PBEsol run on hafnium zirconium nitride (Hf3ZrN4) [No. 221], lattice fixed to that of Hf3TiN4 finished: average nearest-neighbor distance = 2.222 Å, average of the 6 shortest interatomic distances from the Zr site = 2.222 Å
PBEsol run on B2 PdIn finished: atomic volume = 17.1 Å3/atom
RPBE run on gallium aluminum nitride (GaAlN2) [No. 156], under biaxial strain of -2.4% in the (0001) plane finished: atomic volume = 11.0 Å3/atom
PBEsol run on hexagonal yttrium oxide sulfide [No. 164] finished: calculated minimum direct energy gap = 3.240 eV
PBEsol run on AlB2-type zirconium boride, under biaxial strain of +0.5% in the (10-10) plane finished: atomic volume = 10.2 Å3/atom; vs measured: unstrained ZrB2 (P6/mmm): volume = 10.18 Å³/atom (diffraction)
PBE run on Lu3TiH8 [Pm-3m] finished: ΔH_f = -0.59 eV atom⁻¹
PBEsol on HSE06 bands + SOC run on scandium indium nitride (Sc2InN3) [No. 139], -2.4% axial strain in the [001] direction (remark: doubtful) finished: Tr(μ_h)/3 at T = 300 K = 149.0 cm² V⁻¹ s⁻¹, μ_p (⊥ stress, avg., 300 K) = 215.5 cm² V⁻¹ s⁻¹
PBEsol run on YScInN3 [P3m1] finished: static dielectric constant = 45.4
LDA run on L12 AuAg3 [No. 221] finished: calculated E_gap = 0.00 eV
r2SCAN+D4 run on Be8SeS7 [No. 216] (remark: doubtful: it includes the strain energy of another functional's geometry) finished: mixing enthalpy with respect to F-43m BeSe and F-43m BeS = 8.013 meV atom⁻¹
PBEsol run on Nb-Mo compound NbMo2 [No. 139] finished: mass per unit volume = 9.854 g cm⁻³, average nearest-neighbor distance = 2.730 Å, a-axis length = 3.169 Å, cell length c = 9.560 Å, average of the 8 shortest interatomic distances from the Nb site = 2.770 Å
LDA run on ZnTe [F-43m], at 0.5 GPa finished: atomic volume = 26.4 Å3/atom; vs measured: ZnTe (F-43m) at ambient pressure: volume = 28.22 Å³/atom (diffraction)